DFT results

As5 Hg4 P3 (P1)
functional: r2SCAN meta-GGA
mean atomic volume: 25.9 Å³/atom

ScPO4 (P21/c)
functional: GGA-PBEsol
lowest optical-branch frequency at the BZ center (negative for an imaginary mode): -49.64 cm-1
average high-frequency dielectric constant: 4.645
orientationally averaged refractive index in the long-wavelength limit: 2.155

Ga2S3 (C2/m)
functional: HSE06+D3(BJ)
lowest optical-branch frequency at the BZ center (negative for an imaginary mode): 21.35 cm-1

C4 Si1 Ti2 V1 (P3m1), constrained to the TaTi2SiC4 lattice
functional: HSE06 hybrid DFT
remark: without LO-TO splitting
ω_max(Γ): 737 cm-1

Ag2 Y1 Zr1 (Amm2)
functional: GGA-PBEsol
computed energy band gap: 0.00 eV

Ge2TeSe4S2 (C2), -3% uniaxial strain along [010]
functional: DFT-LDA
mean atomic volume: 22.1 Å³/atom

Al1 Co2 Mn1 (P4/mmm)
functional: GAM
remark: doubtful; without LO-TO splitting
ω_max(Γ): 366 cm-1

NaLi3Sr2S4 (Cm)
functional: BEEF-vdW
mean atomic volume: 22.0 Å³/atom

Ge1 N2 Si1 (Pmn2_1)
functional: GGA-PBEsol
εs: 9.6

B20 CoSi (P213), +1.2% uniaxial strain along [110]
functional: HSE12s
E_strained − E_unstrained: 1.224 meV/atom
uniaxial stress σ (positive in tension): 3.697 GPa

RuPdZn2 (P4/mmm)
functional: GGA-PBEsol
remark: without LO-TO splitting
ω_max(Γ): 259 cm-1

Ba1 H1 In1 Si1 (P3m1)
functional: r2SCAN meta-GGA
remark: doubtful: two programs disagree under PBEsol
hole effective mass (harmonic mean over directions): 0.129 m0

Ir6 Ti1 Zr1 (P4/mmm)
functional: r2SCAN meta-GGA
density ρ: 18.01 g/cm3
mean nearest-neighbor separation: 2.717 Å
lattice parameter a: 5.536 Å
length of lattice vector c: 3.888 Å
average Ti-site bond length (12 nearest neighbors): 2.733 Å

KLiCdS2 (P3m1)
functional: r2SCAN meta-GGA
density ρ: 3.172 g/cm3
mean nearest-neighbor separation: 2.643 Å
lattice parameter a: 4.193 Å
length of lattice vector c: 7.651 Å
average K-site bond length (18 nearest neighbors): 3.715 Å

Al1 In3 P3 Sb1 (Pm)
functional: TASK
hole effective mass (harmonic mean over directions): 0.243 m0

KInRuH6 (P312)
functional: MACE-MPA-0 (machine-learned potential)
mean atomic volume: 13.0 Å³/atom

Cd1 Cs1 Ga1 Hg1 Se4 (C2)
functional: r²SCAN+D4
hole effective mass (harmonic mean over directions): 1.219 m0

LaTiIr2Ga (I-4m2)
functional: PET-MAD-S 1.6 (machine-learned potential)
remark: without LO-TO splitting
ω_max(Γ): 235 cm-1

Cu1 V1 (P4/nmm), external pressure of 16 GPa
functional: GGA-PBEsol
lowest optical-branch frequency at the BZ center (negative for an imaginary mode): 189.0 cm-1

Cd1 O6 Sr2 Zn3 (C2)
functional: GGA-PBEsol
mean atomic volume: 12.9 Å³/atom

chalcopyrite silver indium ditelluride, (100) biaxial strain, ε∥ = -2.4%, ε⊥ = 0
functional: r2SCAN meta-GGA
remark: without LO-TO splitting
ω_max(Γ): 177 cm-1
experimental value: unstrained AgInTe2 (I-42d): highest zone-centre phonon 168 cm⁻¹ (far-infrared reflectivity)

CaLaAgTe3 (P21/m)
functional: GGA-PBEsol
polycrystalline shear wave velocity: 1.879 km/s
ΘD (elastic): 200.0 K

Al6 Ga1 Sb7 (R3m)
functional: PET-OMat-S (machine-learned potential)
lowest optical-branch frequency at the BZ center (negative for an imaginary mode): 27.78 cm-1
orientation-averaged phonon thermal conductivity at room temperature: 26.18 W/m·K
in-plane (⊥ c) lattice thermal conductivity at room temperature: 27.76 W/m·K
lattice thermal conductivity κL along c at room temperature: 23.02 W/m·K
orientation-averaged phonon thermal conductivity at room temperature for isotopically pure material: 26.62 W/m·K

Ca1 Cu1 Se3 Y1 (Cmcm)
functional: PET-OMat-S (machine-learned potential)
formation energy: -1.51 eV per atom

SrSc2ZrO6 (P-3m1)
functional: GGA-PBEsol
lowest optical-branch frequency at the BZ center (negative for an imaginary mode): 65.25 cm-1
average high-frequency dielectric constant: 4.452
lattice thermal conductivity κL along c at room temperature: 3.613 W/m·K
orientationally averaged refractive index in the long-wavelength limit: 2.110
birefringence Δn (ne − no): 0.066

Se3 Te1 W2 (P-6m2)
functional: rVV10
formation energy: -0.31 eV per atom

Mg3ZnO4 (Cmmm), +3.6% biaxial strain in the (001) plane, other dimensions held
functional: rigid-ion Morse (force field)
E_strained − E_unstrained: 28.49 meV/atom
average in-plane normal stress (+ tensile, − compressive): 12.32 GPa

rocksalt rubidium iodide
functional: GGA-PBEsol
mean atomic volume: 48.6 Å³/atom
experimental value: volume 49.47 Å³/atom (diffraction)

Hg2 Mg3 Se5 (I-4m2)
functional: r2SCAN meta-GGA
formation energy: -0.97 eV per atom

Ag1 Ti4 (I4/mmm), applied [100]–[001] shear of +4.5%
functional: EAM (force field)
remark: without LO-TO splitting
ω_max(Γ): 276 cm-1

Al1 B5 N6 (P3m1), external pressure of 10 GPa
functional: r2SCAN meta-GGA
computed smallest valence-to-conduction band gap at the same k-point: 5.357 eV

H2 N1 Na1 (P-42_1m), (001) biaxial strain, ε∥ = -1.5%, ε⊥ = 0
functional: HSE06+D3
mean nearest-neighbor separation: 1.372 Å
shortest bond length from N to its first coordination sphere: 1.023 Å
largest N–ligand distance in the first coordination shell: 1.023 Å